Calculated properties

r2SCAN+rVV10 gives VW3Si8 in Immm a DOS near E$_F$ (about ±0.4 eV) of 0.237 states/eV per atom.

r2SCANh gives a 2D form of B$_6$PN$_5$ a computed bandgap energy of 4.40 eV.

PET-OMAD-S (machine-learned potential) gives the (0001) surface of LiAg2 in P-3m1 (20.5 Å film) a specific surface energy of 0.73 J/m^2.

DFT-PBE predicts that neutral H in an interstitial position (H$_{\mathrm{i}}$) in barium metatitanate in #38 (30-atom supercell, referenced to the pure elements) (remark: doubtful: it includes the strain energy of another functional's geometry) has a formation energy E$_f$ of 1.18 eV.

EAM (force field) predicts that CoAg (10-10) in #166 (thickness t = 4.7 Å) has a specific surface energy of 1.30 J/m^2.

PBEsol+D3 gives a neutral Li interstitial in CuAu-ordered GaAlN2 in P-4m2 (32-atom cell, from the pure elements) (remark: doubtful: it includes the strain energy of another functional's geometry) a formation energy E$_f$ of 2.04 eV.

PBE+D3(BJ) predicts that a neutral S vacancy defect (Vac$_{\mathrm{S}}$) in Al$_4$TeSe$_2$S in #156 (32-atom supercell, referenced to the pure elements) has a formation energy E$_f$ of 4.11 eV.

DFT (LDA) gives calcium subnitride (11-20) in #166 (thickness t = 3.6 Å) a DOS near E$_F$ (about ±0.2 eV) of 0.303 states/eV per atom.

optB88-vdW gives Ge$_2$STe (010) in #8 (thickness t = 4.0 Å) an electron affinity of 4.18 eV.

DFT-PBEsol gives MgHgZn$_2$S$_4$ in #156 a m$_e$* of 0.15 mₑ.

DFT-PBEsol gives disodium triselenide in #36 a volume of 23.7 A^3/atom.

PBE+D3 predicts that chalcopyrite zinc tin antimonide (110) (thickness t = 8.9 Å) has a valence band maximum below the vacuum level of 4.41 eV.

DFT (LDA) gives B$_4$N$_3$P (010) in #8 (thickness t = 5.4 Å) a computed bandgap energy of 2.52 eV.

PET-MAD-S 1.6 (machine-learned potential) gives the (010) surface of orthorhombic PtSi in Pnma (7.2 Å film) a specific surface energy of 1.60 J/m^2.

DFT-PBEsol predicts that Zn$_2$Cd$_3$In$_3$ in #1 has a DOS near E$_F$ (about ±0.4 eV) of 0.344 states/eV per atom.

DFT (r2SCAN) predicts that the (010) surface of VCo2NiSi2 in P21/m (5.3 Å film) has an E$_{vac}$ − E$_F$ of 4.87 eV.

DFT-PBE gives the (10-10) surface of Ta2WN3 in P-62m (13.4 Å film) (remark: doubtful: it includes the strain energy of another functional's geometry) a specific surface energy of 2.45 J/m^2.

DFT-PBEsol gives a (110) film of TaC (about 9 Å thick) an E$_{vac}$ − E$_F$ of 4.07 eV.

DFT-PBE gives zinc-blende InSb in F-43m a volume of 36.4 A^3/atom. Measurements on it find a volume of 33.85 Å³/atom (diffraction).

optB88-vdW predicts that a 2D form of HfZrSe$_2$Te$_2$ in #6 (2-layer slab) has a cleavage energy E$_{cl}$ of 0.40 J/m^2.

PBE+D3(BJ) predicts that a neutral Cs vacancy defect (Vac$_{\mathrm{Cs}}$) in B2 caesium hydride (supercell size: 32 atoms, chemical potential limit: Cs-rich) (remark: doubtful: it includes the strain energy of another functional's geometry) has a formation energy E$_f$ of 2.25 eV.

DFT-PBE predicts that a neutral Fe vacancy defect (Vac$_{\mathrm{Fe}}$) in iron triantimonide skutterudite (supercell size: 32 atoms, chemical potential limit: Fe-rich) has a formation energy E$_f$ of 1.14 eV.

revPBE predicts that Hf3Zr2N5 in C2/m has a DOS near E$_F$ (about ±0.4 eV) of 0.309 states/eV per atom.

PBEsol0 gives Bi$_2$Sb$_6$SeS$_{11}$ in #6 a computed bandgap energy of 1.28 eV.